Calculated properties

UBiTe (P4/nmm) by vdW-DF2 -> DOS within ~0.2 eV of E_F 1.156 states/eV per atom, spin polarisation in the vicinity of the Fermi level 80.09 %, largest single-site spin moment (m_max) 2.608 μB
orthorhombic LaTaO4 (Cmc21), tellurium-on-tantalum substitution (Te(Ta)), 1-in-4 replacement by DFT-r2SCAN (remark: doubtful: two programs disagree under PBEsol) -> substitution energy 8.34 eV
cubic BaPdGe (001) (P213), 6.7 Å slab by r2SCAN+D3(BJ) -> work function 3.07 eV
monoclinic Mn2Ni2Co (Cm) by DFT-PBEsol -> DOS within ~0.4 eV of E_F 1.426 states/eV per atom, spin polarisation in the vicinity of the Fermi level -22.56 %, largest single-site spin moment (m_max) 1.346 μB
Au4InSi (P-1), (100) surface, 13.4 Å film by DFT-r2SCAN (remark: doubtful: the cells may differ in a second way, such as a distortion that only some of them made, so their differences needn't come from the stated change) -> work function 4.53 eV
MnP-type PdSi (Pnma), (110) surface, 4.4 Å film by r2SCAN+SOC -> calculated VBM–CBM gap 0.00 eV [measured: bulk PdSi (B31, Pnma): band gap = 0 eV (a metal, no gap)]
Bi2Se2Te (R3m), sheet, 1 layer by HSE06+D3 -> calculated minimum vertical band gap 1.760 eV [measured: bulk Bi2Se2Te (alloy, R-3m): band gap = 0.25 eV (ARPES at 10-80 K)]
CaMnNiP2 (I-4m2), (100) surface, 7.5 Å film by DFT (LDA) -> magnetic moment per atom 0.24 μB per atom
SrZnAsF, (100) slab, about 8 Å thick, with antimony in place of the outermost arsenic by DFT-PBEsol -> VBM depth below vacuum 3.27 eV
triclinic Na6Ca3Ge3Se2Br16 (P1), intermediate pair configuration by PBEsol+D3(BJ) (remark: doubtful: it includes the strain energy of another functional's geometry) -> defect pairing energy (negative when pairing is favourable) -1.283 eV
orthorhombic AgAsS (001) (Pnma), 8.9 Å slab by DFT-PBEsol -> surface energy per unit area 0.82 J m⁻²
Pt5Ni4 (C2/m) by DFT-HSE06 -> magnetic moment per atom 0.71 μB per atom